Pd3 Si4 (space group R-3m), +1.2% biaxial strain in the (0001) plane
functional: r²SCAN
cell parameter a: 3.844 angstrom
lattice constant c: 26.21 angstrom
crystallographic density Dx: 6.408 g/cm³
average nearest-neighbor distance: 2.485 angstrom
d_min(Si–first shell): 2.434 angstrom
largest Si–ligand distance in the first coordination shell: 2.626 angstrom

Co3NiAl2 (space group Cm)
functional: GGA-PBEsol
cell parameter a: 10.38 angstrom
b lattice parameter: 2.627 angstrom
lattice constant c: 5.047 angstrom
crystallographic density Dx: 7.130 g/cm³
average nearest-neighbor distance: 2.420 angstrom
β (conventional cell): 101.7 deg

C3H9ClSi (space group P21/m), at 1.5 GPa
functional: HSE06+D3
cell parameter a: 5.967 angstrom
b lattice parameter: 7.297 angstrom
lattice constant c: 6.297 angstrom
crystallographic density Dx: 1.317 g/cm³
average nearest-neighbor distance: 1.215 angstrom
d_min(Cl–first shell): 2.097 angstrom
experimental value: C3H9ClSi (P21/m): a = 6.292, b = 7.735, c = 6.745 Å (single crystal, 157 K, single-crystal X-ray diffraction, on the paper's own axes)

Co1 Cu5 Pt1 (space group R3m), -2.4% biaxial strain in the (0001) plane
functional: r²SCAN
cell parameter a: 2.529 angstrom
lattice constant c: 44.71 angstrom
crystallographic density Dx: 11.50 g/cm³
average nearest-neighbor distance: 2.524 angstrom
d_min(Co–first shell): 2.529 angstrom
largest Co–ligand distance in the first coordination shell: 2.546 angstrom

Au1 Cd1 Y4 Zn2 (space group Pmm2), +0.75% biaxial strain in the (100) plane
functional: r²SCAN
cell parameter a: 3.596 angstrom
b lattice parameter: 5.142 angstrom
lattice constant c: 10.26 angstrom
crystallographic density Dx: 6.968 g/cm³
average nearest-neighbor distance: 3.090 angstrom
d_min(Au–first shell): 3.109 angstrom

C4H8N3O4As (space group P1)
functional: r2SCAN+D3(BJ)
cell parameter a: 4.569 angstrom
lattice constant c: 6.685 angstrom
crystallographic density Dx: 2.050 g/cm³
average nearest-neighbor distance: 1.175 angstrom
d_min(As–first shell): 1.497 angstrom
largest As–ligand distance in the first coordination shell: 1.732 angstrom

VPSe (space group Immm), +2.25% biaxial strain in the (001) plane
functional: r²SCAN
cell parameter a: 3.448 angstrom
b lattice parameter: 4.827 angstrom
lattice constant c: 11.53 angstrom
crystallographic density Dx: 5.566 g/cm³
average nearest-neighbor distance: 2.503 angstrom
d_min(V–first shell): 2.528 angstrom

Fe8InGaAl6 (space group Fmmm), spins ferromagnetic
functional: GGA-PBEsol
cell parameter a: 5.780 angstrom
b lattice parameter: 8.187 angstrom
lattice constant c: 16.34 angstrom
crystallographic density Dx: 6.812 g/cm³
average nearest-neighbor distance: 2.473 angstrom

Co3 Ir2 Si5 (space group C2/m), +1.6% uniaxial strain along [100]
functional: r²SCAN
cell parameter a: 13.27 angstrom
b lattice parameter: 3.584 angstrom
lattice constant c: 5.319 angstrom
crystallographic density Dx: 9.742 g/cm³
average nearest-neighbor distance: 2.315 angstrom
d_min(Ir–first shell): 2.388 angstrom

Pt2 S6 Se1 Ta2 Te1 (space group Cm)
functional: r²SCAN
cell parameter a: 12.02 angstrom
b lattice parameter: 7.078 angstrom
lattice constant c: 8.344 angstrom
crystallographic density Dx: 7.445 g/cm³
average nearest-neighbor distance: 2.427 angstrom
β (conventional cell): 133.7 deg

Cl (space group C2/m)
functional: HSE06+D3
remark: doubtful: two programs disagree under rev-vdW-DF2
cell parameter a: 7.226 angstrom

Al2 La3 O9 Ti1 (space group P-3m1)
functional: r²SCAN
remark: doubtful: the run may have ended in a false, metastable or unconverged electronic or spin state
cell parameter a: 5.431 angstrom
lattice constant c: 6.644 angstrom